Calculated properties

## tetragonal HfTi2Zn3 intermetallic (P4/mmm, no. 123)
DFT (r2SCAN) results
volume: 16.0 Å³/atom

## tetragonal ordered Hg0.5Zn0.5Te (P-4m2, no. 115), (001) biaxial strain, ε = +3%
Stillinger-Weber (force field) results
volume: 31.7 Å³/atom

## monoclinic AcAlTe2 (actinium aluminum telluride) (P21/m, no. 11)
r²SCAN+SOC results
volume: 31.8 Å³/atom

## tetragonal ScAl5N6 (scandium aluminum nitride) (P-4m2, no. 115), (110) biaxial strain, ε = -1.6%
DFT (r2SCAN) results
volume: 10.9 Å³/atom

## K2CdThTe4 (P2/m)
r²SCAN+D4 results
volume: 36.1 Å³/atom

## CsAg3Br4 (Pm-3m)
DFT (PBEsol) results
volume: 28.8 Å³/atom

## monoclinic PtPdIn intermetallic (C2/m, no. 12)
SG4 results
volume: 16.3 Å³/atom

## orthorhombic selenium dioxide (SeO2) (P212121, no. 19)
PET-MAD-S 1.6 (machine-learned potential) results
volume: 15.2 Å³/atom
lab value: SeO2 (P42/mbc): volume = 14.58 Å³/atom (139 K, diffraction)

## ZrGaSi2 (I4/mmm)
DFT (r2SCAN) results
volume: 16.1 Å³/atom

## tetragonal silver aluminum sulfide (AgAlS2) (P-4m2, no. 115)
PET-OMat-S (machine-learned potential) results
volume: 21.6 Å³/atom
lab value: AgAlS2 (P3m1): volume = 18.14 Å³/atom (diffraction)

## tetragonal ordered Ga0.5Al0.5N (P4/nmm, no. 129), (001) biaxial strain, ε = -0.8%
DFT (PBEsol) results
volume: 8.8 Å³/atom

## tetragonal TiNi3Zn2 intermetallic (P4/mmm, no. 123)
DFT (PBEsol) results
volume: 12.0 Å³/atom

## orthorhombic Ca4Zn3CdSi4 (calcium zinc cadmium silicide) (Imm2, no. 44)
DFT (r2SCAN) results
volume: 21.7 Å³/atom

## tetragonal SrAuIn2Ge (strontium gold indium germanide) (I4mm, no. 107), +1% strain applied along the [110] axis
hybrid DFT (HSE06) results
volume: 24.9 Å³/atom

## tetragonal La4O4Pb3Si (I4mm, no. 107)
HSE12s+SOC results
volume: 23.2 Å³/atom

## orthorhombic AlAsGa2P2 (Imm2, no. 44), (010) biaxial strain, ε = +1%
DFT (r2SCAN) results
volume: 21.4 Å³/atom

## trigonal CDy2N2O2 (P-3m1, no. 164)
DFT (r2SCAN) results
volume: 14.0 Å³/atom

## orthorhombic C2Ge3Si6Sn (Fmm2, no. 42)
DFT-LDA results
volume: 17.9 Å³/atom

## beta1-trinickel silicide, -1% strain applied along the [110] axis
DFT (PBEsol) results
volume: 10.3 Å³/atom

## trigonal LiScTe2 (lithium scandium telluride) (P-3m1, no. 164)
DFT (r2SCAN) results
volume: 26.0 Å³/atom

## trigonal I6MgRbSb (P312, no. 149), at 6 GPa
hybrid DFT (HSE06) results
volume: 35.5 Å³/atom

## Lu2S3 (R-3)
MS-B86bl results
volume: 24.9 Å³/atom

## tetragonal AsCa4ClSSe (I-4m2, no. 119), +0.5% strain applied along the [100] axis
DFT (PBEsol) results
volume: 24.4 Å³/atom

## tetragonal TaCu2 intermetallic (I4/mmm, no. 139)
PET-OMat-S (machine-learned potential) results
volume: 14.0 Å³/atom

## tetragonal ordered SrS0.5Se0.5 (P4/mmm, no. 123)
DFT (PBEsol) results
volume: 28.3 Å³/atom

## orthorhombic Al3As3In2P2 (Imm2, no. 44)
DFT (PBEsol) results
volume: 23.8 Å³/atom

## Pt4Pd6LiAu (I4/mmm)
DFT (r2SCAN) results
volume: 15.0 Å³/atom

## rhombohedral AsGa5PSb3 (R3m, no. 160)
PBE0 results
volume: 25.9 Å³/atom

## monoclinic CGeSi6Sn4 (C2, no. 5)
DFT (r2SCAN) results
volume: 22.7 Å³/atom

## orthorhombic ordered Mg0.25Zn0.75O (Cmmm, no. 65), -0.8% strain applied along the [100] axis
vdW-DF-cx results
volume: 9.8 Å³/atom

## cubic ordered Li3Sb0.25As0.75 (Pm-3m, no. 221)
PBEsol+D3 results
volume: 14.3 Å³/atom

## orthorhombic ordered Ba0.75Ca0.25 (Cmmm, no. 65)
DFT (PBEsol) results
volume: 53.3 Å³/atom